Computed values

Q: What does PBEsol give for ordered Ga₀.₇₅Al₀.₂₅P₀.₂₅As₀.₇₅ (No. 25) ((001) biaxial strain, ε = +0.5%)?
A: The atomic volume is 22.2 Å3/atom.

Task: estimate the PBEsol result for TiPt₄Al (No. 65).
Answer: atomic volume 14.8 Å3/atom

Q: What does PBEsol give for WMoSn (No. 139) ((001) biaxial strain, ε = +0.5%)?
A: The atomic volume is 18.5 Å3/atom.

Task: estimate the HSE06 result for Hf₄PdGa (No. 97).
Answer: atomic volume 19.8 Å3/atom

Q: What does r2SCAN+D3(BJ) give for ε-InSe ((0001) biaxial strain, ε = -1.2%)?
A: The atomic volume is 29.1 Å3/atom.

Task: estimate the HSE03 result for SrMgAgSn₂ (No. 119) ([001] axis strained uniaxially by -1.5%).
Answer: atomic volume 26.6 Å3/atom

Task: estimate the PBEsol result for ZrCu₂Ga (No. 225).
Answer: atomic volume 14.5 Å3/atom

Q: What does LDA give for YSc2AlN4 (R-3m)?
A: The atomic volume is 10.9 Å3/atom.

Q: What does r2SCAN give for Al₅N₂P₃ (No. 44)?
A: The atomic volume is 15.8 Å3/atom.

When Co2C (Pnnm) is measured, the volume is 9.38 Å³/atom (diffraction).
Task: estimate the MS-B86bl result for Co₂C (No. 58).
Answer: atomic volume 8.9 Å3/atom

Q: What does PBEsol give for PtAu₂In (No. 123)?
A: The atomic volume is 17.1 Å3/atom.

Task: estimate the PET-OMAD-S (machine-learned potential) result for Al₃NPAs (No. 156) ((112̄0) biaxial strain, ε = +1%).
Answer: atomic volume 17.7 Å3/atom